Within r2SCAN+rVV10, RuO2 in I4_1/amd, No. 141 is found to have a cell volume per atom of 11.9 Å3/atom. Experiment gives RuO2 (P42/mnm) a volume of 10.46 Å³/atom (diffraction).
Within DFT-PBE, NbSi7C8 in P3m1, No. 156 is found to have a density of 3.643 g/cc, an average nearest-neighbor distance ⟨dNN⟩ of 1.911 Å, a lattice constant a of 3.124 Å, a lattice constant c of 20.80 Å and an average distance from the Nb site to its 4 nearest neighbors of 2.078 Å.